Crystal  Symmetry  Case  observed  Functional  Remark  Result
Fe3Al5  P4/mmm  neutral Al vacancy defect (site 3 of 3), cell size N_atoms = 32  -  DFT-PBEsol  doubtful: the result may have an error that comes from the set-up or the analysis  mean radial displacement of the defect's first coordination shell (positive outward) -0.036 angstrom
YAuIn  P-62m  -  -  DFT-r2SCAN  -  formation enthalpy -0.9 eV/atom
BaPdCl4  Pbcn  -  volume = 27.02 Å³/atom (diffraction)  DFT-r2SCAN  -  volume per atom 27 Å³/atom
Hf2O  Pnnm  (001) surface, 7.9 Å film  -  DFT-HSE06  -  electronic DOS in a window of about ±0.2 eV centered on the Fermi energy 0.458 states/eV per atom
Ba2Si  P31m  Ga dopant on a Si site (3-fold site), substitution level 1/9  -  DFT-r2SCAN  -  total spin moment per cell 1 μB; maximum site-projected spin moment 0.339 μB
GaAlSe3  -  neutral Al-on-Ga antisite in a sheet, 30-atom cell  -  HSE03  doubtful  CBM depth below vacuum 4.3 eV
Mg2ZnO3  Cmc21  (100)-oriented surface, thickness t = 14.7 Å  -  rigid-ion Morse (force field)  -  surface energy 1.3 J m-2
PdSeO3  P21/m  -  -  r²SCAN+rVV10  -  formation enthalpy -0.7 eV/atom
Bi2In2Sb2Te9  Cm  isolated sheet, number of layers: 1  -  HSE06+D3(BJ)  doubtful  VBM depth below vacuum 5.3 eV
CeCoSb2  P4/nmm  -  -  DFT-r2SCAN  -  total magnetic moment per atom 0.5 Bohr magnetons per atom
InGa4AlSb6  Pm  neutral In on the Ga site (site 1 of 4), 24-site supercell, all Δμ = 0 relative to the elemental phases  -  DFT-HSE06  doubtful: it includes the strain energy of another functional's geometry  formation enthalpy 0.1 eV
La2AsSe  C2/c  -  -  DFT-PBEsol  -  electronic DOS in a window of about ±0.4 eV centered on the Fermi energy 0.422 states/eV per atom
LiSr2CuO4  P4/mmm  Mg dopant on a Li site, substitution level 1/4  -  DFT-PBEsol  doubtful  total spin moment per cell 0.331 μB; maximum site-projected spin moment 0.085 μB
MgScGa  Pnma  (100)-oriented surface, thickness t = 13.0 Å  -  DFT-PBEsol  -  work function φ 3.0 eV
CuInO3  R3m  (11-20)-oriented surface, thickness t = 5.1 Å  -  DFT-r2SCAN  doubtful: the reference from which the result counts may be unsound  surface energy 1.2 J m-2
SrCd2Ge2  I4/mmm  neutral C in an interstitial position, 25-site supercell, all Δμ = 0 relative to the elemental phases  -  r²SCAN+SOC  -  formation enthalpy 2.8 eV
hexagonal-diamond Ge  -  substitutional Cu impurity, substitution level 1/48  -  DFT-PBEsol  -  calculated energy gap between occupied and unoccupied states 0.000 eV
SnPtO4  Cmmm  (100) surface, 9.8 Å film  -  DFT-HSE06  -  calculated band gap E_g 0.5 eV
Ru2Co3Ni2  Cm  (010) surface, 3.6 Å film  -  DFT-PBEsol  -  total magnetic moment per atom 0.9 Bohr magnetons per atom
V2AlC  -  (11-20) thin film, with a thickness of about 7 Å, orientation given in the ordered crystal's own axes  -  optPBE-vdW  -  calculated band gap E_g 0.0 eV
BeP2  P21/c  (001) surface, 3.4 Å film  -  HLE17  -  calculated band gap E_g 0.9 eV
MgGa3  Pm-3m  (111)-oriented surface, thickness t = 4.8 Å  -  DFT-HSE06  doubtful: the k-mesh, or the interpolation on it, may be too coarse  electronic DOS in a window of about ±0.2 eV centered on the Fermi energy 0.372 states/eV per atom
MnNi5  P-62m  (10-10)-oriented surface, thickness t = 3.7 Å  -  optB88-vdW  doubtful: it includes the strain energy of another functional's geometry  surface energy 2.9 J m-2
MgCdZn3Te5  Imm2  (100)-oriented surface, thickness t = 4.4 Å  -  DFT-PBEsol  -  calculated band gap E_g 2.1 eV
Ta2PdS6  C2/m  Zr dopant on a Ta site, substitution level 1/6  -  HSE06+D3(BJ)  -  ΔE_sub -0.7 eV
BaCuBi  P-6m2  (11-20)-oriented surface, thickness t = 9.3 Å  -  HISS  doubtful: it includes the strain energy of another functional's geometry  surface energy 0.6 J m-2
Y5PtTe4  I4/mmm  (110)-oriented surface, thickness t = 11.9 Å  -  DFT-PBEsol  -  electronic DOS in a window of about ±0.2 eV centered on the Fermi energy 0.629 states/eV per atom
AgAlSSe  I212121  Hg dopant on an Al site, substitution level 1/8  -  r²SCAN+rVV10  doubtful: the moment doesn't fit the electron count, so bands are partly filled on this k-mesh  total spin moment per cell 0.843 μB; maximum site-projected spin moment 0.101 μB
Be17Ta2  R-3m  neutral Be on the Ta site, supercell size: 38 atoms, chemical potential limit: Ta-rich  -  DFT-HSE06  doubtful: it includes the strain energy of another functional's geometry  formation enthalpy 2.8 eV
Hf2N2O  P21/m  (010)-oriented surface, thickness t = 6.8 Å  -  DFT (LDA)  -  VBM depth below vacuum 4.6 eV
SrPd2Al  Pmmn  (010)-oriented surface, thickness t = 6.9 Å  -  DFT (LDA)  -  surface energy 1.4 J m-2
Y3InN2  P63/mmc  neutral Y on the In site, 36-site supercell, all Δμ = 0 relative to the elemental phases  -  DFT-PBEsol  -  formation enthalpy 1.4 eV